Calculated properties

| compound | space group | experiment | method | mean atomic volume [Å³ per atom] |
|---|---|---|---|---|
| hexagonal ordered Sn0.5Ge0.5 | P63mc, no. 186 | - | DFT-PBEsol | 28.5 |
| hexagonal Ba2H3NO6 | P-62m, no. 189 | volume 13.09 Å³/atom (150 K, diffraction) | DFT-PBEsol | 12.9 |
| geikielite (MgTiO3) | R-3 | volume 10.26 Å³/atom (diffraction) | MACE-MPA-0 (machine-learned potential) | 10.6 |
| orthorhombic BaZrTe6 | Amm2, no. 38 | - | PBE+D3(BJ) | 30.3 |
| trigonal Ga2NAs | P3m1, no. 156 | - | PET-OMat-S (machine-learned potential) | 17.3 |
| rhombohedral NaNbO3 | R3c, no. 161 | volume 11.93 Å³/atom (84 K, diffraction) | DFT-PBE | 12.3 |
| cubic Ge5C3 | P-43m, no. 215 | - | DFT-PBE | 14.9 |
| cubic CsCdBr3 | - | volume 30.28 Å³/atom (diffraction) | DFT-r2SCAN | 34.1 |
| TiNiSi2 | Pmn21 | - | DFT-PBEsol | 12.7 |
| CuAl2-type Ta2Ni | I4/mcm | volume 15.69 Å³/atom (diffraction) | MACE-MPA-0 (machine-learned potential) | 15.7 |
| hcp Pb | - | volume 29.31 Å³/atom (diffraction) | MEAM (force field) | 30.3 |
| monoclinic NiAl3 | C2/m, no. 12 | - | DFT-PBEsol | 13.9 |
| In2NAs | R3m | - | PET-MAD-S 1.6 (machine-learned potential) | 21.4 |
| L12 PtAu3 | Pm-3m | - | EAM (force field) | 16.4 |
| monoclinic ordered In0.4Ga0.6As | C2, no. 5 | - | DFT-PBEsol | 24.9 |
| cubic Al4PN3 | P-43m, no. 215 | - | PET-OMat-S (machine-learned potential) | 12.9 |